Within PBE+D3(BJ), hexagonal NbMoS4 (space group P-6m2) (+0.75% [11-20] uniaxial strain) is found to have a volume per atom of 18.0 A^3/atom.
marcasite FeS2 ((001) plane strained biaxially by +3%, remaining dimensions unchanged) was studied in PBE, where its mean nearest-neighbour distance equals 2.272 angstrom, its minimum distance from S to its nearest neighbors equals 2.272 angstrom and its first-shell S bond distance (max.) equals 2.336 angstrom.
monoclinic PdCrO2 (space group C2/m) (biaxially strained by -1.5% in the (010) plane) was studied in PBE, where its DOS within ~0.4 eV of EF equals 0.284 states/eV per atom, its largest atomic spin magnetic moment equals 2.620 μB, its ΔE vs. the undeformed cell equals 6.552 meV per atom and its mean in-plane stress σ∥ (positive = tensile) equals -6.041 GPa. Measurements on unstrained PdCrO2 (delafossite, R-3m) find an ordered moment of 2.2 μB (single crystal, for Cr, 2 K, single-crystal neutron diffraction).
Mn3Cu3Sn2 (space group P4mm) was studied in PET-OMat-S (machine-learned potential), where its formation energy per atom equals 0.07 eV/atom.
Within PBEsol, LiBiO3 (space group R-3c) (-3% biaxial strain in the (0001) plane, other dimensions held) is found to have a theoretical smallest direct gap of 1.097 eV. Experiment gives unstrained LiBiO3 (Pccn) an optical gap of 1.7 eV (diffuse reflectance).
rhombohedral In7P5As2 (space group R3m) (biaxially strained by +1.5% in the (0001) plane) was studied in PBE+D3(BJ), where its volume per atom equals 27.2 A^3/atom.
monoclinic Hf3Nb2Cr3N8 (space group Pm) was studied in PBEsol, where its lattice parameter a equals 5.441 angstrom, its unit-cell edge length b equals 3.092 angstrom, its c equals 9.802 angstrom, its ρ_calc equals 10.15 g/cc, its mean nearest-neighbour distance equals 2.114 angstrom and its lattice angle β of the conventional cell equals 100.9 °.
A freestanding sheet of WHfTe4 (under an in-plane biaxial strain of +0.5%) was studied in MACE-MPA-0 (machine-learned potential) (remark: without LO-TO splitting), where its highest optical phonon frequency at Γ equals 202 cm^-1.